DFT results

We ran DFT (PBEsol) on kagome FeSn (space group P6/mmm) (remark: not the ground state) and found that its computed band gap is 0.0 eV. In experiments on it, the band gap is 0 eV (metallic, no gap).